Computed values

Calculations on CsAgF5 (cesium silver fluoride) (P4/mmm, #123) with HSE yield a calculated minimum vertical gap between the valence and conduction bands of 1.31 eV. With r²SCAN, we obtain for MnBeSb (R3m) a magnetic moment per atom of 0.0 Bohr magnetons per atom. Calculations on La3 Ni4 O2 P4 (I4/mmm, #139) with PBEsol+DMFT at 600 K with a fixed double counting yield a DMFT magnetic-ion character of the band-edge states (lesser of the two edge values, 0 if there is no gap or a broad band defines it) of 0.0 %. Calculations on Cl2 Hg1 O1 Pb1 (Pmma, #51) with HSE yield a calculated band gap of 2.9 eV. With HSE, we obtain for Sr2InTaO6 (P21/c) a calculated minimum vertical gap between the valence and conduction bands of 6.03 eV, a mass per unit volume of 7.04 g cm⁻³ and a signed distance to the hull of all other phases (positive above) of -40 meV atom⁻¹. Experiment gives it a band gap of 3.84 eV (powder, diffuse reflectance). Calculations on Mn7Fe2Sb8 (manganese iron antimonide) (P3m1, #156) with r²SCAN yield a mass per unit volume of 7.00 g cm⁻³, a signed distance to the hull of all other phases (positive above) of 73 meV atom⁻¹, a cohesive energy per atom of 3.20 eV/atom and a DOS at the Fermi level of 0.48 per eV per atom. With r²SCAN, we obtain for Co2Cr3RhS8 (cobalt chromium rhodium sulfide) (R-3m, #166) a highest magnetic moment on any atom of 2.65 μB, a magnetization of 0.14 T and an energy by which FM order is favored over the best competing order of -72 meV per magnetic atom. With GGA-PBE, we obtain for KPrPdO3 (potassium praseodymium palladium oxide) (C2/m, #12) a ΔE_f of -1.9 eV/atom. With r²SCAN+rVV10, we obtain for TaVBr6 (tantalum vanadium bromide) (P-31m, #162) a mass per unit volume of 5.21 g cm⁻³, a signed distance to the hull of all other phases (positive above) of 22 meV atom⁻¹ and a cohesive energy per atom of 3.88 eV/atom. Calculations on B2 Hf1 Mn1 O6 (R-3, #148) (double counting: following, kelvin: 600) with PBEsol+DMFT at 600 K with no U on the anions, paramagnetic yield a band gap of the paramagnetic state from DMFT of 4.0 eV, a maximum persistent local magnetic moment along one axis in the paramagnetic state (DMFT) of 4.8 μB and a maximum DMFT instantaneous local moment √⟨m_z²⟩ of 4.85 μB. With r²SCAN, we obtain for SrPd2Sb2 (P4/nmm) an atomic volume of 23 Å³/atom. With GGA-PBE, we obtain for Ba2ZnP2 (barium zinc phosphide) (Ibam, #72) a ΔE_f of -0.9 eV/atom. With r²SCAN, we obtain for Fe3CoP2 (Pmc21) an atomic volume of 11 Å³/atom. With r²SCAN, we obtain for B1 I1 Li4 N2 (I41/amd, #141) a mass per unit volume of 2.36 g cm⁻³, a signed distance to the hull of all other phases (positive above) of 44 meV atom⁻¹ and a cohesive energy per atom of 3.94 eV/atom. With r²SCAN, we obtain for B16 Ba1 Ca3 O28 (Pm, #6) a calculated band gap of 7.0 eV. With GGA-PBE, we obtain for SrCrHO2 (C2221) a highest magnetic moment on any atom of 1.81 μB, a magnetization of 0.00 T and an energy by which FM order is favored over the best competing order of -278 meV per magnetic atom.